SnCuIn2 (space group Fm-3m, no. 225), at 4 GPa by rSCAN -> atomic volume 21.4 Å³ per atom
InS (indium monosulfide) (space group Pnnm, no. 58), +1.5% uniaxial strain along [100] by HSE06 -> computed band gap 2.63 eV; vs experimental value: unstrained InS (orthorhombic, Pnnm): band gap = 2.11 eV (single crystal, 10 K, optical absorption)
4H-germanium by HSE06 -> computed min. direct gap 0.544 eV, median of the energy distribution of optical transitions 3.800 eV
Co2PtGe4 (space group R-3m, no. 166) by MACE-MPA-0 (machine-learned potential) -> atomic volume 15.3 Å³ per atom